DFT results

(010) Na₂Cu₂ZrS₄ surface (space group C2/m, monoclinic), slab thickness = 7.4 Å | PBEsol+U (remark: doubtful: it includes the strain energy of another functional's geometry) | surface energy 0.7 J/m2
(100) Co₄Ni surface (space group C2/m, monoclinic), slab thickness = 10.6 Å | PBEsol+SOC | density of states within about 0.2 eV of the Fermi level 1.140 states/eV per atom | largest spin moment on one atom 1.811 μB | largest orbital moment on one atom, in size 0.112 μB
(10-10) Mg₂RhSi surface (space group P6₃/mmc, hexagonal), slab thickness = 3.6 Å | HSE06 hybrid DFT | calculated band gap 0.0 eV
Li₅CaZn₅Sn (space group Cm, monoclinic) | rVV10 (remark: doubtful: it includes the strain energy of another functional's geometry) | energy of mixing from Ca6Zn5Sn and Li6Zn5Sn in the Immm structure 34.22 meV/atom
InCl3, Zn substituting for In in a sheet, 1 in 8 | DFT (PBEsol) | net spin moment of the cell 1 μB | largest spin moment on one atom 0.060 μB
Hf₄ZnInN₂ (space group P-6m2, hexagonal), neutral Hf_In center, 32 atoms per supercell, pure elements as reference | PET-OMat-S (machine-learned potential) | defect formation energy 0.4 eV
MgBiO3 (space group R3), Pb substituting for Bi (site 1 of 2), 25% Pb | rev-vdW-DF2 | net spin moment of the cell 0.965 μB | largest spin moment on one atom 0.154 μB
CsFeGaF6 (space group P312), (11-20) surface, 8.1 Å film | DFT-LDA | net moment 0.4 μB/atom
Ra2MgF6 (space group I4/mmm) | PET-MAD-S 1.6 (machine-learned potential) (remark: without LO-TO splitting) | top optical phonon 499 cm-1
In₆GaAs₂PSb₄ (space group Cm, monoclinic) | DFT (PBEsol) | energy of mixing from In6GaAs3Sb4 and In6GaP3Sb4 in the Cm structure -1.513 meV/atom
(100) Y₂Pd₂In surface (space group P4/mbm, tetragonal), slab thickness = 3.8 Å | r²SCAN+SOC | surface energy 1.4 J/m2
barium zirconate (BaZrO₃) (space group R-3, rhombohedral) | r²SCAN+rVV10 | calculated band gap 4.8 eV; vs observed: BaZrO3 (cubic perovskite, Pm-3m): band gap 5.3 eV
Cd₃SnSe₄ (space group P4/mmm, tetragonal) | v2-sregTM | density of states within about 0.4 eV of the Fermi level 0.143 states/eV per atom
Zr5S2Se8 (space group P-1), As substituting for S, 1 in 4 | rVV10 | calculated gap between filled and empty levels 0.000 eV
Zr₃AgZn₂ (space group P4/mmm, tetragonal) | HISS | density of states within about 0.4 eV of the Fermi level 0.505 states/eV per atom
NaHg (space group Cmcm), (001) surface, 7.7 Å film | DFT (PBEsol) | density of states within about 0.2 eV of the Fermi level 0.349 states/eV per atom
Ag₉ZnIn₂ (space group P4/mmm, tetragonal), Sn_In center, 1/4 substitution | r2SCAN meta-GGA | density of states within about 0.4 eV of the Fermi level 0.268 states/eV per atom
(110) V₃W₅ surface (space group P4/mmm, tetragonal), slab thickness = 10.9 Å | r²SCAN+SOC (remark: doubtful: it includes the strain energy of another functional's geometry) | surface energy 3.3 J/m2
Ta2S, sheet | r2SCAN meta-GGA | work function 3.8 eV
(100) LaPdZnGa₂ surface (space group I-4m2, tetragonal), slab thickness = 8.7 Å | r2SCAN meta-GGA | surface energy 1.2 J/m2
β-silver aluminate, Ga_Ag center, 12.5% Ga substitution | MGGAC | calculated widest gap near the Fermi level 1.290 eV | calculated gap between filled and empty levels 1.290 eV; vs observed: undoped AgAlO2 (Pna21): band gap 2.95 eV (powder)
FrRbCu2Te2 (space group Cm), (010) surface, 6.5 Å film | DFT (PBEsol) | electron affinity 2.4 eV
Al4Zr2C5 (space group R-3m), Fe substituting for Al (site 2 of 2), 1 in 12 | HSE06 hybrid DFT | density of states within about 0.4 eV of the Fermi level 0.060 states/eV per atom
Sn₃Si₆C (space group Imm2, orthorhombic) | r2SCAN meta-GGA | density of states within about 0.2 eV of the Fermi level 0.119 states/eV per atom